As measured, unstrained Ba2SnO4 (I4/mmm) has a volume of 16.17 Å³/atom (diffraction). DFT-PBEsol predicts that K2NiF4-type Ba₂SnO₄ (+1.5% equibiaxial strain in (110)) has an average volume per atom of 17 A^3/atom.